DFT results

Ca2Co2Cu in Immm, No. 71 (spins up-up-down) was studied in HSE12s (remark: doubtful: the run may have ended in a false, metastable or unconverged electronic or spin state), where its magnetic moment per atom equals 0.31 μB/atom.
AgNaVF6 in F-43m, No. 216 was studied in HSE, where its magnetic moment per atom equals 0.11 μB/atom.
TaCo2 in Fd-3m, No. 227 (spins alternating (001) planes) was studied in GGA-PBEsol, where its magnetic moment per atom equals 0.00 μB/atom.
Within GGA-PBEsol, BaCo4InO7 in F-43m, No. 216 is found to have a magnetic moment per atom of 1.00 μB/atom.
CrSi2 in P4/mmm was studied in WC (remark: not the ground state), where its magnetic moment per atom equals 0.50 μB/atom.
Within optB86b-vdW, CuGeF4 in C2/c, No. 15 (at 3 GPa) is found to have a magnetic moment per atom of 0.17 μB/atom.
Ca2MnZnO2SeS in P3m1, No. 156 was studied in SOGGA, where its magnetic moment per atom equals 0.62 μB/atom.
Fe4Pt in I4/m, No. 87 was studied in GGA-PBEsol, where its magnetic moment per atom equals 2.19 μB/atom.
Within GGA-PBEsol, Rh2CoPb in I4/mmm, No. 139 is found to have a magnetic moment per atom of 0.56 μB/atom.
Within optB86b-vdW+SOC, NpOs2Si2 in I4/mmm, No. 139 is found to have a magnetic moment per atom of 0.50 μB/atom.
Within r²SCAN, LuCo2In in Pmma, No. 51 is found to have a magnetic moment per atom of 0.79 μB/atom.
Within N12-SX, L10 FeNi (+2.4% uniaxial strain along [001]) is found to have a magnetic moment per atom of 1.69 μB/atom. When unstrained Fe0.5Ni0.5 (alloy, Fm-3m) is measured, the saturation moment per atom is 1.69 μB (experimental value quoted from Swartzendruber et al.).
Within MS-PBEl, Mg2Fe3Ga in R-3m, No. 166 is found to have a magnetic moment per atom of 1.15 μB/atom.
A sheet of AmOBr (+0.75% biaxial strain in its plane) was studied in GGA-PBEsol, where its magnetic moment per atom equals 2.00 μB/atom.
Fe2Co3Pt2Ni in I-4m2 was studied in r²SCAN, where its magnetic moment per atom equals 1.62 μB/atom.
Fe7InCN in F-43m, No. 216 was studied in r²SCAN, where its magnetic moment per atom equals 1.71 μB/atom.
Dy2S2Te in I4/mmm, No. 139 was studied in GGA-PBEsol, where its magnetic moment per atom equals 1.95 μB/atom.
Within r²SCAN, Co3Ti2Si in P-3m1 is found to have a magnetic moment per atom of 0.50 μB/atom.
Within LDA, TiTa4Fe5 in P4/mmm, No. 123 is found to have a magnetic moment per atom of 0.34 μB/atom.
MgMnCuPt in F-43m, No. 216 was studied in rMS-RPBEl (remark: not the ground state), where its magnetic moment per atom equals 1.07 μB/atom.
Within PBEsol+SOC, La2Fe4RhB4 in Fmmm is found to have a magnetic moment per atom of 0.24 μB/atom.
Within LAK, Ruddlesden–Popper Sr3V2O7 is found to have a magnetic moment per atom of 0.17 μB/atom.
Within GGA-PBEsol, Au2Co2TeO6 in C2/m, No. 12 (+4.5% biaxial strain in the (010) plane) is found to have a magnetic moment per atom of 0.54 μB/atom.
MgMnW2O8 in P2, No. 3 (spins parallel) was studied in TASK, where its magnetic moment per atom equals 0.42 μB/atom.
Mn3Al2Si in Cmmm, No. 65 (on the lattice of Mn3Al2Ge) was studied in r²SCAN, where its magnetic moment per atom equals 1.30 μB/atom.
Within r²SCAN, PdCo2PtGe2 in Amm2, No. 38 (at 4.5 GPa) is found to have a magnetic moment per atom of 0.00 μB/atom.
Co2Pt2Ni7 in C2/m was studied in r²SCAN, where its magnetic moment per atom equals 0.87 μB/atom.
Hf2Ti2Cr3N7 in R3m, No. 160 was studied in TM, where its magnetic moment per atom equals 0.43 μB/atom.
KLiMnO2 in C2/m, No. 12 (spins alternating (010) planes) was studied in HSE, where its magnetic moment per atom equals 0.00 μB/atom.
diiron silicide in P-3m1, No. 164 (+1.6% uniaxial strain along [0001], other dimensions held) was studied in r²SCAN (remark: doubtful), where its magnetic moment per atom equals 0.67 μB/atom.
Fe2Sn in P63/mmc was studied in GGA-PBEsol, where its magnetic moment per atom equals 1.40 μB/atom.
Pb2Cu2Cr2TeS5 in Pm was studied in HSE, where its magnetic moment per atom equals 0.50 μB/atom.